Calculated properties

In experiments on SiS2 (I-42d), the volume is 21.34 Å³/atom (diffraction). When tetragonal silicon(IV) sulfide is calculated with r2SCAN meta-GGA, the volume is 22.3 Å³/atom.

When Mg3CdSe2Te2 (R3m) is calculated with DFT (PBEsol) (remark: doubtful), the static dielectric constant is 8.6.

We ran HSEsol+SOC on Cu3AuCa2 (Cm, No. 8) (on the lattice of Ca2AuZn3) and found that its theoretical band gap is 0.00 eV.

When SnPb2MgS4 (C2/m, No. 12) is calculated with r2SCAN meta-GGA, the mean electron effective mass is 0.27 m_e.

We ran RS-DDH on ordered ScIn0.5Ga0.5O3 (P-3m1, No. 164) (-2% uniaxial strain along [0001]) and found that its theoretical band gap is 4.12 eV.

We ran DFT-LDA on GaB3As3Bi (P3m1, No. 156) and found that its volume is 16.9 Å³/atom.

As measured, BeTe (F-43m) has a band gap of 2.8 eV. We ran LDA+SOC on BeTe (beryllium telluride) (F-43m, No. 216) and found that its theoretical band gap is 1.58 eV.

We ran DFT (PBEsol) on gamma-CuTi-type AgTi (remark: doubtful: the average over energy may be far from the value at the Fermi level itself, and can even change the other way) and found that its density of states within about 0.2 eV of the Fermi level is 0.476 states/eV per atom.

We ran EAM (force field) on L12 FeNi3 (Pm-3m, No. 221) (+2.4% biaxial strain in the (001) plane) and found that its energy relative to the unstrained cell is 4.956 meV/atom and its mean in-plane stress, positive in tension is 2.594 GPa.

We ran r2SCAN meta-GGA on ZrAg3NaSe4 (P-43m, No. 215) (-1% biaxial strain in the (111) plane) and found that its static dielectric constant is 6.9.

When Nb4CN (C2/m, No. 12) is calculated with DFT (PBEsol), the lowest optical phonon at the zone centre (negative if imaginary) is 157.2 cm⁻¹, the electron-phonon coupling constant λ is 0.418 and the electrons' mean free path at 300 K is 6.665 nm.

When Hg4At3Br5 (Cm, No. 8) is calculated with TASK, the hole mass (harmonic mean over directions) is 0.852 m_e.

When orthorhombic LaInO3 (Pnma) (-0.75% uniaxial strain along [100]) is calculated with r2SCAN0, the theoretical smallest direct gap is 5.639 eV, the energy relative to the unstrained cell is 0.414 meV/atom and the uniaxial stress, positive in tension is -1.281 GPa.

We ran HSE06 hybrid DFT on GaCu2ScO4 (P-3m1, No. 164) (+2.25% biaxial strain in the (0001) plane, other dimensions held) and found that its theoretical band gap is 2.24 eV.

We ran HSE03 on Cu4WHf (F-43m, No. 216) (on the lattice of HfWZn4) and found that its theoretical band gap is 0.00 eV.

We ran DFT-LDA on InSnNi (Imma, No. 74) and found that its density of states within about 0.2 eV of the Fermi level is 0.477 states/eV per atom.

We ran HSEsol on AlRh2Ti (P4/mmm, No. 123) (remark: without LO-TO splitting) and found that its highest zone-center phonon frequency is 381 cm-1.

We ran r2SCAN+D3(BJ)-ATM on ZnCuAgSr (R3m, No. 160) and found that its theoretical band gap is 0.00 eV.

When Si4Ge3C (Cm, No. 8) is calculated with DFT (PBEsol), the volume is 18.1 Å³/atom.

We ran GW (G0W0@r2SCAN) on ordered In0.75Al0.25As0.5Sb0.5 (Pmm2, No. 25) (+1% uniaxial strain along [010]) and found that its theoretical smallest direct gap is 0.464 eV.

When SnCaF6 (Fm-3m, No. 225) is calculated with PBEsol+D3(BJ)-ATM, the theoretical smallest direct gap is 5.703 eV.

When CuW4 (I4/m, No. 87) is calculated with DFT (PBEsol), the formation energy is 0.31 eV/atom.

We ran r2SCAN meta-GGA on zircon-type lutetium(III) phosphate (at 6 GPa) and found that its static dielectric constant is 8.2.

In the lab, unstrained ZnMoO4 (P2/c) shows a highest zone-centre phonon of 878 cm⁻¹ (powder, FT-Raman). We ran HSE06 hybrid DFT on ZnMoO4 (P2/c) (-1.5% biaxial strain in the (100) plane) (remark: without LO-TO splitting) and found that its highest zone-center phonon frequency is 921 cm-1.

When CuAuPt2 (P4mm, No. 99) is calculated with r2SCAN meta-GGA, the resistivity from phonons at 300 K (in the basal plane) is 6.903 μΩ cm, the resistivity from phonons at 300 K (along c) is 8.618 μΩ cm, the electron-phonon coupling constant λ is 0.248 and the electrons' mean free path at 300 K is 14.09 nm.

We ran DFT-LDA on TlAlK2Te4 (I-42m, No. 121) and found that its lowest optical phonon at the zone centre (negative if imaginary) is 40.19 cm⁻¹.

When Ni2Ti (Cmcm, No. 63) is calculated with HISS (remark: doubtful), the volume is 12.0 Å³/atom.

We ran r2SCAN+D3(BJ) on AlScCu2Cl8 (C2, No. 5) and found that its mean electronic relative permittivity is 3.295 and its long-wavelength refractive index (mean over directions) is 1.815.

When Cu3Ti-type SnCu3 (-1.2% biaxial strain in the (010) plane) is calculated with r2SCAN meta-GGA, the lowest optical phonon at the zone centre (negative if imaginary) is 95.51 cm⁻¹.

We ran rev-vdW-DF2 on CaPb2SbBr2Cl (P4/mmm, No. 123) and found that its volume is 35.1 Å³/atom.

We ran r2SCAN meta-GGA on Ni2CuW (I-4m2, No. 119) (on the lattice of WPtNi2) and found that its mean distance to the nearest neighbour is 2.583 Å and its mean distance from the Cu site to its 12 nearest neighbours is 2.631 Å.

We ran DFT (PBEsol) on CoNi3Mn2 (P2/m) (remark: not the ground state) and found that its volume is 10.7 Å³/atom.